Calculated properties

Formula & Space group & Case & Functional & Remark & net magnetic moment μ [μB/atom] & expt. \\
\hline
Cu$_2$HfMg$_2$O$_8$Si & #12 & - & DFT-r2SCAN & - & 0.14 & - \\
NiV2O6 & Amm2 & (010) surface, 10.7 Å film & DFT-r2SCAN & - & 0.22 & - \\
GdNbO4 & P2/c & (001) surface, 10.6 Å film & DFT-PBEsol & - & 1.17 & - \\
Fe3Pt2Pd & P2/m & (001) surface, 19.6 Å film & DFT-PBEsol & - & 1.64 & - \\
CePd2Si2 & I4/mmm & - & PBEsol+SOC & - & 0.04 & - \\
CoFeSi & - & (010) slab, about 7 Å thick, with rhodium in place of the outermost cobalt & DFT-PBEsol & - & 0.89 & - \\
TiPt2Al4 & R-3m & - & DFT-HSE06 & - & 0.16 & - \\
Ir12Co2Ni & I4/m & - & DFT-r2SCAN & - & 0.41 & - \\
Al$_2$Ga$_2$Mn$_3$O$_{12}$Y & #12 & - & DFT-HSE06 & not the ground state & 0.60 & - \\
Co$_6$FeMn$_5$ & #65 & (010) slab, 6.0 Å slab & r2SCAN+rVV10 & - & 2.68 & - \\
FePd3 & R-3m & (11-20) surface, 4.1 Å film & DFT-HSE06 & doubtful: the cells may be in different spin or electronic states, so their differences needn't come from the stated change & 1.12 & - \\
CoF$_3$Na & #63 & (110) slab, 8.5 Å slab & DFT-PBEsol & doubtful: the cell isn't fully relaxed & 0.60 & - \\
AlNiRh$_2$ & #225 & (110) slab, 6.2 Å slab & DFT (LDA) & - & 0.22 & - \\
iron carbodiimide & #194 & (11$\bar{2}$0) slab, 7.6 Å slab & DFT-PBEsol & not the ground state & 0.90 & - \\
SbTeU & #129 & - & DFT-HSE06 & - & 0.94 & saturation moment per atom 0.6433 μB (2 K, vibrating-sample magnetometry) \\
CuAlF6 & R-3 & - & LDA+U & - & 0.25 & - \\